Compound & Symmetry & Case & Method & Remark & CBM depth below vacuum [eV] & lab value \\
\hline
WMo$_{2}$S$_{6}$ & Cm, monoclinic & 2D form, thickness of 2 layers & HSE06@PBE & doubtful & 3.77 & - \\
rock-salt CaSe (001) & - & 14.9 Å thin film & DFT-PBE & - & 2.61 & CaSe (Fm-3m): electron affinity = 2.32 eV (temperature dependence of conductivity and thermionic emission) \\
MgZnSe$_{2}$ (10-10) & R-3m, rhombohedral & 4.4 Å thin film & revPBE+D3(BJ) & - & 4.24 & - \\
Rb$_{2}$SnF$_{6}$ (10-10) & P-3m1, trigonal & 10.7 Å thin film & DFT-PBEsol & - & 2.14 & - \\
Ge-I (111) & - & d$_{slab}$ = 10.0 Å, hydrogen termination & DFT-r2SCAN & - & 4.07 & - \\
InGaN$_{2}$ (010) & Cm, monoclinic & 8.4 Å thin film & DFT-PBEsol & - & 4.74 & - \\
4H-SnS$_{2}$ & P6$_{3}$mc, hexagonal & 2D form, thickness of 3 layers & RPBE+D3 & - & 5.17 & SnS2 (P-3m1): electron affinity = 4.16 eV (single crystal, 300 K, slight surface contamination, possible band bending, XPS and IPES) \\
monoclinic HfO2 & P21/c & (001) surface, 10.5 Å film & RPBE & - & 2.53 & HfO2 (phase not stated): electron affinity = 2.7 eV \\
zinc-blende ZnTe (110) & - & 10.9 Å thin film & DFT-PBE & - & 3.59 & ZnTe (cubic, F-43m): electron affinity = 3.53 eV (298 K) \\
KSbS$_{2}$ (001) & C2/c, monoclinic & 5.9 Å thin film & DFT-PBE & - & 3.37 & - \\
InP & - & (110)-oriented film, thickness of about 12 Å, with substitution of the outermost P by N & DFT (LDA) & - & 4.81 & - \\
InAlPAs (11-20) & R3m, rhombohedral & 16.3 Å thin film & HSE06@PBE & - & 3.83 & - \\